[HSE06] SnAg5, (010) surface slab, t_film ≈ 9 Å, surface ∥ parent {110}_cubic, outermost Ag → In (remark: doubtful): DOS within ~0.2 eV of E_F = 0.265 states/eV per atom
[PBEsol] AgPdCaSi2 (space group I-4m2): lowest q = 0 optical phonon frequency ν_opt (minus sign if imaginary) = 106.6 cm-1
[PBEsol] LaIrSn3 (space group I4mm): mean atomic volume = 24.7 Å3/atom
[PBEsol] V2Zn3O8 (space group Cmce), Fe at the vanadium position, 1 in every 4 substituted: ΔE_sub = 5.71 eV
[PET-MAD-S 1.6 (machine-learned potential)] RbCsH2Cl4 (space group I422): polycrystalline shear modulus in the Voigt-Reuss-Hill approximation = 6.40 GPa, VRH Young's modulus = 16.68 GPa, elastic stiffness c11 = 22.46 GPa, elastic stiffness c12 = 11.59 GPa, elastic stiffness c13 = 10.28 GPa, elastic stiffness c33 = 18.36 GPa
[OFR2] Cu4Sc3Ge4 (space group Immm), Li at the Cu position, 12.5% Li-doped: DOS within ~0.4 eV of E_F = 0.255 states/eV per atom
[PBEsol] MgYCuP2 (space group P3m1), (11-20) surface, 16.0 Å film: surface energy γ = 1.15 J m-2
[r2SCAN] AlSc2Si2 (space group P4/mbm), neutral B interstitial, 30-atom host supercell: DOS within ~0.4 eV of E_F = 0.359 states/eV per atom
[SCAN+rVV10] ZrMoSe3Te (space group P3m1), Cl substituting for Se (site 2 of 3), 1 in 12: DOS within ~0.4 eV of E_F = 0.498 states/eV per atom
[HSE06] Ga2AlZr6N3 (space group C2/m): E_f = -1.19 eV per atom
[r2SCAN] kesterite-type ZnCu2GeS4, Ni at the Ge position, 1 in every 5 substituted: unit cell dimension a = 5.296 Å, lattice parameter c = 10.49 Å, avg. dopant–NN distance (4 neighbors) = 2.215 Å, relative change in volume per atom = -0.744 %
[LDA] PdPt2Fe3, (101) surface slab, t_film ≈ 10 Å, surface ∥ parent {301}_tet: E_vac − E_F = 4.75 eV
[PET-OMAD-S (machine-learned potential)] Zn2IrSr (11-20) (space group R-3m), d_slab = 8.6 Å: surface energy γ = 1.15 J m-2
[r²SCAN+SOC] HfYGe (space group P4/nmm), Sc at the Hf position, 1 in every 8 substituted: ΔE_sub = -0.17 eV
[r2SCAN] Pt2NiCu3 (space group C2/m): mean atomic volume = 12.7 Å3/atom
[r2SCAN] CuCoRhIr (11-20) (space group P3m1), d_slab = 5.3 Å: magnetization M = 1.04 Bohr magnetons per atom
[r²SCAN+rVV10] wurtzite InP, Au at the In position, 1 in every 18 substituted: theoretical max. energy gap near E_F = 0.817 eV, theoretical energy of the lowest unoccupied state relative to the highest occupied state = 0.000 eV; vs measured: InP (P63mc): band gap 1.42 eV (nanostructure, 300 K, photoluminescence)
[HSE06] Ag3AsO4 (space group P-1), N at the O position (2-fold site), 1 in every 16 substituted: theoretical max. energy gap near E_F = 0.567 eV, theoretical energy of the lowest unoccupied state relative to the highest occupied state = 0.567 eV, largest local magnetic moment (spin contribution) = 0.327 μB; vs measured: undoped Ag3AsO4 (P-43n): band gap 1.6 eV (powder)
[HSE06+D3(BJ)] Ga5InTeS5 (space group Cm): theoretical bandgap = 2.13 eV
[HSE06] CoLiNa2H6, (110) surface slab, roughly 7 Å in thickness, outermost H sites occupied by Cl (remark: doubtful: this k-mesh is coarse for a metal): E_vac − E_F = 3.95 eV
[PBEsol] Nb2Si (1 0 1) (space group I4/mcm), d_slab = 9.8 Å: surface energy γ = 2.64 J m-2
[HSE06] Mo2VCsO8, (10-10) surface slab, roughly 15 Å in thickness, outermost Mo sites occupied by W: ionization potential (IP) = 4.86 eV
[PET-MAD-S 1.6 (machine-learned potential)] WTi2Hf3 (space group Cmmm): Debye temperature derived from elastic moduli = 231.2 K
[PET-OMAD-S (machine-learned potential)] Mg8ScPt6 (space group R-3): polycrystalline shear modulus in the Voigt-Reuss-Hill approximation = 39.88 GPa, VRH Young's modulus = 104.5 GPa, elastic stiffness c11 = 144.7 GPa, elastic stiffness c12 = 70.44 GPa, elastic stiffness c13 = 58.86 GPa, elastic stiffness c33 = 160.7 GPa
[r2SCAN] CuBaGe3 (1 0 0) (space group I4mm), d_slab = 9.0 Å: surface energy γ = 0.65 J m-2
[HSE06] Cr23C6 (space group Fm-3m), Au at the Cr position (4-fold site), 1 in every 23 substituted: ΔE_sub = -0.01 eV
[r²SCAN+SOC] Zn6RuCa2 (0001) (space group P-3m1), d_slab = 5.8 Å: surface energy γ = 0.90 J m-2
[RPA@r²SCAN] ordered V3As0.5P0.5 (space group Pm-3): V3P–V3As mixing energy (Pm-3n endmembers as reference) = 14.24 meV per atom
[HSE06] Zr3Ir2PdAl3 (space group P-62m), (10-10) surface, 18.5 Å film: E_vac − E_F = 3.92 eV
[PBEsol] Ni2CoIn2 (space group P-3m1): magnetization M = 0.45 Bohr magnetons per atom
[N12] Ti3Ta5C8 (space group R3m): DOS within ~0.4 eV of E_F = 0.300 states/eV per atom
[vdW-DF-cx] CdHg4Se4Te (space group I-4m2), (100) surface, 8.8 Å film (remark: doubtful: it includes the strain energy of another functional's geometry): surface energy γ = 0.29 J m-2